First-principles data

We ran HISS on Al3Ni2U (space group P6/mmm) (remark: not the ground state) and found that its theoretical bandgap energy is 0.00 eV. In experiments on it, the band gap is 0 eV (hexagonal, a metal, no gap).
We ran LDA on USn (space group P63/mmc) and found that its near-Fermi-level density of states (DOS, window half-width ≈ 0.2 eV) is 2.677 states/eV per atom, its avg. Fermi velocity vF is 1.517 10⁵ m/s, its spin polarisation in the vicinity of the Fermi level is 34.87 % and its largest atomic spin magnetic moment is 2.008 μ_B.
We ran r²SCAN on Zn3PrBi2 (space group P-3m1) and found that its magnetic moment per atom is 0.43 μB/atom.
When YbPd2Pt (space group P4/mmm) (-0.8% biaxial strain in the (001) plane) is calculated with LDA+SOC, the avg. Fermi velocity vF is 0.657 10⁵ m/s, the elastic strain energy is 1.465 meV atom⁻¹ and the mean biaxial stress (tension positive) is -1.715 GPa.
We ran HSE06 on O4PtZr (space group I41md) and found that its theoretical bandgap energy is 2.77 eV.
When ReSe8Ti3 (space group P-3m1) is calculated with r2SCAN+rVV10, the enthalpy of formation is -0.99 eV atom⁻¹.
We ran r²SCAN on Pd2Al3 (space group P63/mmc) (at 6 GPa) and found that its near-Fermi-level density of states (DOS, window half-width ≈ 0.2 eV) is 0.367 states/eV per atom.
When PbPt2Pu2 (space group P4/mbm) is calculated with PET-OMat-S (machine-learned potential), the shear modulus (VRH average) is 31.17 GPa, the VRH-averaged elastic modulus E is 84.36 GPa, the elastic constant C11 is 138.4 GPa, the elastic constant C12 is 76.31 GPa, the elastic constant C13 is 79.34 GPa and the elastic constant C33 is 117.7 GPa.
When O2Si (space group Cc) is calculated with Tersoff (force field), the mean atomic volume is 15.8 Å³/atom. Experiment gives it a volume of 14.65 Å³/atom (diffraction).
We ran GGA-PBEsol on Cu5Ni2 (space group R-3m) and found that its mean atomic volume is 11.0 Å³/atom.
We ran r2SCAN+SOC on TeI (space group P-1) and found that its electron band mass is 0.63 m₀.
When AgAu4Cd2In6Y4Zn (space group Imm2) is calculated with r²SCAN, the mean atomic volume is 22.2 Å³/atom.
We ran GGA-PBEsol on Al4CoIr5 (space group P4/mmm) ((001) in-plane biaxial strain of -0.5%) and found that its magnetic moment per atom is 0.28 μB/atom.
When GaSrZn3 (space group I4mm) ((110) in-plane biaxial strain of +0.75%) is calculated with r²SCAN, the lattice parameter a is 4.352 Å, the length of lattice vector c is 10.69 Å, the density ρ is 5.800 g cm⁻³, the nearest-neighbor distance averaged over all atoms is 2.722 Å, the minimum first-shell coordination distance d_min of Ga is 2.571 Å and the maximum distance from Ga to its first-shell neighbors is 2.587 Å.
We ran r²SCAN on La2Au6Al (space group P-3m1) and found that its shear modulus (VRH average) is 23.31 GPa, its VRH-averaged elastic modulus E is 64.80 GPa, its elastic constant C11 is 122.0 GPa, its elastic constant C12 is 71.56 GPa, its elastic constant C13 is 93.29 GPa and its elastic constant C33 is 136.5 GPa.
We ran HSE06 on Ba2S6SnTi (space group P4mm) ((001) in-plane biaxial strain of -0.8%) and found that its theoretical direct gap Eg,dir is 0.719 eV.
We ran r²SCAN on FeRhPdMn (space group I-4m2) (remark: doubtful: it relaxed to a cell whose proportions differ from the given one's by over 8%) and found that its magnetic moment per atom is 0.10 μB/atom.
We ran rSCAN on Hf3Ta2WN6 (space group P3m1) and found that its near-Fermi-level density of states (DOS, window half-width ≈ 0.4 eV) is 0.313 states/eV per atom.
We ran PET-OMat-S (machine-learned potential) on Au2Ga2LaPd (space group P-3m1) and found that its shear modulus (VRH average) is 21.24 GPa, its VRH-averaged elastic modulus E is 59.03 GPa, its elastic constant C11 is 137.6 GPa, its elastic constant C12 is 87.15 GPa, its elastic constant C13 is 69.75 GPa and its elastic constant C33 is 96.60 GPa.
We ran r²SCAN on ordered GeSe0.5Te0.5 (space group Pmn21) (remark: doubtful: it includes the strain energy of another functional's geometry) and found that its enthalpy of formation is -0.09 eV atom⁻¹.
When AsBPSb (space group R3m) is calculated with BEEF-vdW, the enthalpy of formation is 0.01 eV atom⁻¹.
When BeSiAs2 (space group Amm2) is calculated with PET-OMat-S (machine-learned potential) (remark: without LO-TO splitting), the highest-frequency Γ mode without LO–TO splitting is 579 cm^-1.
When PdSn (space group P6/mmm) is calculated with MACE-MPA-0 (machine-learned potential), the mean atomic volume is 21.1 Å³/atom. As measured, PdSn (Pnma) has a volume of 18.74 Å³/atom (diffraction).
When Ac2O4Zn (space group I4/mmm) ((001) in-plane biaxial strain of +1%, no out-of-plane cell relaxation) is calculated with r²SCAN, the electron band mass is 0.50 m₀.
When C18H8B2N4O4 (space group P-1) is calculated with HSEsol, the electron band mass is 2.40 m₀.
We ran PET-OMAD-S (machine-learned potential) on PbSi4 (space group Imm2) and found that its shear modulus (VRH average) is 35.89 GPa, its VRH-averaged elastic modulus E is 91.59 GPa, its Poisson's ratio (Hill) is 0.276, its longitudinal acoustic velocity (polycrystalline average) is 5.036 km s⁻¹, its aggregate shear-wave velocity VS is 2.802 km s⁻¹ and its Debye temperature ΘD from the average sound velocity is 325.6 K.
We ran GGA-PBEsol on Fe6Al2O (space group Fm-3m) (spins 120° order) and found that its nearest-neighbor distance averaged over all atoms is 2.042 Å.
We ran r2SCAN+D4 on C8H24Al2N2 (space group P21/c) and found that its theoretical bandgap energy is 5.66 eV.
We ran optB88-vdW on PdTe (space group F-43m) and found that its enthalpy of formation is -0.02 eV atom⁻¹. As measured, PdTe (P63/mmc) has a formation enthalpy of -9 kcal/mol (298 K).
When B4Mn (space group Pnnm) ([100] axis strained uniaxially by +1.5%) is calculated with r²SCAN, the mean atomic volume is 7.3 Å³/atom. Experiment gives unstrained B4Mn (C2/m) a volume of 7.33 Å³/atom (diffraction).
When Ag2SbGaSe4 (space group Aem2) is calculated with SevenNet-l3i5 (machine-learned potential), the mean atomic volume is 28.8 Å³/atom.
When AsIn4N2P (space group Pm) is calculated with HSE06, the theoretical bandgap energy is 0.00 eV.